Task: estimate the MACE-MPA-0 (machine-learned potential) result for NiCo2HfO6 [R3] (+2.4% biaxial strain in the (0001) plane).
Answer: E_strained − E_unstrained 9.846 meV per atom and average in-plane normal stress (+ tensile, − compressive) 6.238 GPa

Task: estimate the TM result for δ-Pd2Al3 [P-3m1] (-1% uniaxial strain along [1-100]).
Answer: near-Fermi-level density of states (DOS, window half-width ≈ 0.2 eV) 0.239 states/eV per atom

Task: estimate the PBEsol+SOC result for Li2Ni2TeO6 [C2/m] (remark: not the ground state).
Answer: magnetic moment per atom 0.4 μ_B/atom

Q: What does DFT (PBEsol) give for Zr4RuN4 [I4/m]?
A: The near-Fermi-level density of states (DOS, window half-width ≈ 0.2 eV) is 0.452 states/eV per atom.

Task: estimate the Stillinger-Weber (force field) result for Hg8SeTe7 [Pmm2] (-2.4% equibiaxial strain in (001)).
Answer: V/N 32 Å³ per atom

Task: estimate the PET-MAD-S 1.6 (machine-learned potential) result for Bi4Ti3O12 [I4/mmm] (5 GPa).
Answer: V/N 12 Å³ per atom
As measured, Bi4Ti3O12 (Fmmm) at ambient pressure has a volume of 12.97 Å³/atom (diffraction).

Task: estimate the SevenNet-0 (machine-learned potential) result for Hf2GeSiO8 [I-4].
Answer: B_0 226 GPa

Task: estimate the PET-OMat-S (machine-learned potential) result for Cs2AuRhCl6 [Fm-3m].
Answer: V/N 27 Å³ per atom

Task: estimate the DFT-LDA result for BiF3 [P63/mmc] (remark: doubtful).
Answer: electron effective mass m* 2.10 m0

Q: What does SevenNet-l3i5 (machine-learned potential) give for Y6ScAlN8 [P2/m]?
A: The B_0 is 163 GPa.

Q: What does r2SCAN meta-GGA give for Mg2CdZnS4 [P3m1] (+2.4% biaxial strain in the (0001) plane)?
A: The hole effective mass (harmonic mean over directions) is 0.742 m0, the E_strained − E_unstrained is 8.545 meV per atom and the average in-plane normal stress (+ tensile, − compressive) is 2.546 GPa.

Task: estimate the PET-OMat-S (machine-learned potential) result for Sc2MnGeO6 [R3].
Answer: softest optical mode frequency at q = 0 (negative if unstable) 145.4 cm⁻¹

Task: estimate the DFT (PBEsol) result for ZrFe2Sb [P63/mmc] (remark: not the ground state).
Answer: V/N 16 Å³ per atom

Task: estimate the optB86b-vdW result for Bi2AsTe [R-3m] (remark: doubtful).
Answer: near-Fermi-level density of states (DOS, window half-width ≈ 0.2 eV) 0.634 states/eV per atom and Fermi velocity averaged over the Fermi surface 8.900 10⁵ m/s

Q: What does HSE06 hybrid DFT give for MgAg2SnTe4 [Fmm2]?
A: The ΔE vs. I-4 order is 9.243 meV per atom.

Q: What does MS-B86bl give for SiC [P-4m2]?
A: The V/N is 11 Å³ per atom.
In experiments on SiC (R3m), the volume is 10.35 Å³/atom (diffraction).

Task: estimate the MACE-MPA-0 (machine-learned potential) result for Zr2CrAu [P4/mmm].
Answer: V/N 19 Å³ per atom

Q: What does PET-MAD-S 1.6 (machine-learned potential) give for Ti5Si [P-62m] (5 GPa)?
A: The V/N is 16 Å³ per atom.

Task: estimate the SevenNet-0 (machine-learned potential) result for WPt3S8 [C2/m] (remark: doubtful: it includes the strain energy of another functional's geometry).
Answer: enthalpy of formation -0.4 eV/atom

Q: What does SevenNet-0 (machine-learned potential) give for BaSiOSe2 [P212121]?
A: The softest optical mode frequency at q = 0 (negative if unstable) is 27.70 cm⁻¹.

Task: estimate the PET-OMat-S (machine-learned potential) result for ZrPd5Ga [P4/mmm] (under uniaxial strain of -2% in the [001] direction).
Answer: V/N 16 Å³ per atom

Q: What does SevenNet-l3i5 (machine-learned potential) give for BaBiF6 [R-3m] (4 GPa)?
A: The V/N is 16 Å³ per atom.

Q: What does AM05 give for CoIn [C2/m]?
A: The magnetic moment per atom is 0.5 μ_B/atom.

Q: What does EAM (force field) give for Ta8CoPd3 [P4/mmm] (remark: doubtful: it relaxed to a cell whose proportions differ from the given one's by over 8%)?
A: The softest optical mode frequency at q = 0 (negative if unstable) is 21.59 cm⁻¹.